Computed values

crystal	symmetry	system	method	remark	result	measured
cubic AgNi₂Ge	Fm3̄m, No. 225	cell parameters taken from Ni₂ZnGe	MACE-MPA-0 (machine-learned potential)	-	elastic modulus C11 235.3 GPa; elastic modulus C12 238.2 GPa; elastic modulus C44 38.85 GPa	-
tetragonal ordered Sn₀.₂₅Si₀.₇₅	P4̄m2, No. 115	cell parameters taken from GeSi₃	GFN1-xTB (tight binding)	without LO-TO splitting	maximum zone-center phonon frequency (no LO-TO splitting) 520 cm⁻¹	-
TiWO5	Amm2	-	PBEsol	-	enthalpy of formation -2.51 eV/atom	-
monoclinic Ni₃PtSiGe₃	Pm, No. 6	under uniaxial strain of -1.6% in the [001] direction	PBE	-	d_max from Pt to its first coordination shell 2.893 Å; mean transverse strain ε_trans 0.514 %	-
monoclinic AlSc₂YN₄	C2, No. 5	+0.75% equibiaxial strain in (100)	PET-MAD-S 1.6 (machine-learned potential)	-	cell volume per atom 11.6 A^3/atom	-
cubic cadmium sulphide	F4̄3m, No. 216	-3% equibiaxial strain in (111)	RPBE+D3	-	directionally averaged hole effective mass (harmonic mean) 0.341 m₀	unstrained CdS (P63mc): hole mass = 0.8 m_e (300 K)
monoclinic CoPdSi₂	P2₁/m, No. 11	under uniaxial strain of +2.25% in the [100] direction, other dimensions fixed	PBE	-	⟨d_NN⟩ 2.339 Å; distance from silicon to the closest atom in its first coordination shell 2.282 Å; d_max from Si to its first coordination shell 2.620 Å	-
2H-molybdenum disulphide	-	P = 1 GPa	rev-vdW-DF2	-	elastic modulus C33 70.53 GPa; elastic modulus C44 21.47 GPa	MoS2 (2H, P63/mmc) at ambient pressure: C33 = 52 GPa (picosecond interferometry); MoS2 (P63/mmc) at ambient pressure: C44 = 18.9 GPa (approximate, from bulk shear-mode frequency via linear chain model, Raman interlayer shear mode)
tetragonal lead scandium tantalate	P4/mmm, No. 123	P = 8 GPa	r²SCAN	-	relative volume change -4.094 %	-
hexagonal ordered InSe₀.₅S₀.₅	P6̄m2, No. 187	-0.8% equibiaxial strain in (0001)	PBE+D3	-	cell volume per atom 28.3 A^3/atom	-
orthorhombic AuAgTe	Cmcm, No. 63	-	PBEsol	-	softest optical mode frequency at q = 0 (negative if unstable) 24.84 cm⁻¹	-
triclinic Fe₇Mn₂Ca₄O₁₇	P1, No. 1	-	r²SCAN	-	largest local magnetic moment (spin contribution) 4.120 Bohr magnetons	-